Task: estimate the GGA-PBEsol result for tetragonal Sc2PBr [#123] (4 GPa).
Answer: DOS within ~0.2 eV of E_F 1.129 states/eV per atom and average Fermi velocity 2.833 10⁵ m/s

Q: What does HSE06@PBE give for monoclinic SnHfSiO6 [#3] (1.5 GPa)?
A: The computed smallest direct gap is 5.308 eV.

Task: estimate the DFT-LDA result for orthorhombic SrCaTiSnO6 [#25] (remark: without LO-TO splitting).
Answer: highest Γ-point phonon frequency 835 cm^-1

Task: estimate the RPBE result for a 2D slab of NiO (uniaxial ΔL/L_0 = -2.4% along the in-plane direction orthogonal to a shortest lattice vector).
Answer: electron work function 4.41 eV

Task: estimate the GGA-PBEsol result for tetragonal GdLiAl3 [#107] (remark: doubtful).
Answer: DOS within ~0.2 eV of E_F 0.251 states/eV per atom and spin polarization near the Fermi level -19.11 %

Task: estimate the PBE+D3(BJ) result for trigonal TaSnSe4 [#164].
Answer: mass density 7.309 g/cc, average nearest-neighbor distance 2.655 Å, unit-cell parameter a 3.646 Å, c 12.15 Å and avg. NN distance at the Ta site (6 neighbors) 2.631 Å

Task: estimate the MACE-MPA-0 (machine-learned potential) result for tetragonal Al3Ta2N3O4 [#119] (remark: without LO-TO splitting).
Answer: highest Γ-point phonon frequency 939 cm^-1

Task: estimate the optB88-vdW result for trigonal RhCo6Ni5 [#156].
Answer: net spin moment 1.13 Bohr magnetons per atom

Task: estimate the r²SCAN result for orthorhombic Ta6HfC7 [#71].
Answer: heat of formation -0.81 eV per atom

Q: What does PBE+D3(BJ) give for monoclinic GeSiAs2Cl2 [#5] (+2.25% biaxial strain parallel to (001), zero out-of-plane strain)?
A: The average nearest-neighbor distance is 2.180 Å, the shortest Cl–neighbor distance in the first coordination shell is 2.092 Å and the maximum first-shell bond length around chlorine is 2.092 Å.

Task: estimate the GGA-PBEsol result for cubic TcN [#221] (1.5 GPa).
Answer: volume 10.6 Å³ per atom

Task: estimate the GGA-PBE result for SbI4 [Imma] (remark: doubtful: it includes the strain energy of another functional's geometry).
Answer: heat of formation -0.43 eV per atom

Q: What does GGA-PBE give for monoclinic Cd4SiS6 [#9] (sheared by +5.4% between the [010] and [100] axes)?
A: The computed smallest direct gap is 1.462 eV.
In the lab, unstrained Cd4SiS6 (monoclinic, Cc) shows a band gap of 2.75 eV.

Q: What does r²SCAN give for trigonal MgZn3S2Te2 [#156]?
A: The heat of formation is -0.88 eV per atom.

Task: estimate the PET-OMat-S (machine-learned potential) result for TaWC2 [R-3m] (+0.8% uniaxial strain along [1-100]).
Answer: volume 10.9 Å³ per atom

Task: estimate the GGA-PBEsol result for tetragonal SnGe2S3 [#139].
Answer: lowest zone-center optical phonon frequency (negative if imaginary) -96.32 cm^-1

Task: estimate the MACE-MPA-0 (machine-learned potential) result for cubic Sr2ZrPbO6 [#225].
Answer: B_0 138 GPa

Q: What does r²SCAN give for a 2D slab of WMoO6 (remark: doubtful)?
A: The VBM depth below vacuum is 9.15 eV.

Task: estimate the PET-MAD-S 1.6 (machine-learned potential) result for W3Mo2 [C2/m].
Answer: heat of formation 0.00 eV per atom

Q: What does AM05 give for BaCaNb2O6 [P4/mmm] (+1.5% uniaxial strain along [100])?
A: The computed band-gap energy is 0.00 eV.

Q: What does GGA-PBE give for wurtzite HgS (remark: without LO-TO splitting)?
A: The highest Γ-point phonon frequency is 264 cm^-1.
Experimentally, HgS (cinnabar, P3121) has a highest zone-centre phonon of 347.6 cm⁻¹ (powder, Raman spectroscopy).

Q: What does GFN1-xTB (tight binding) give for trigonal W2Mo2SSe7 [#156] (-1.5% biaxial strain parallel to (0001), zero out-of-plane strain)?
A: The computed band-gap energy is 0.97 eV.

Q: What does GGA-PBEsol give for tetragonal Ca2Ni6P5 [#139]?
A: The volume is 13.3 Å³ per atom.

Q: What does DFT-LDA give for trigonal InAlSeTe [#156] (ε_biax = +1.6% in the (0001) plane) (remark: doubtful: the gap is so narrow that the bands may be inverted)?
A: The m_h* (harmonic average over directions) is 0.180 m_e.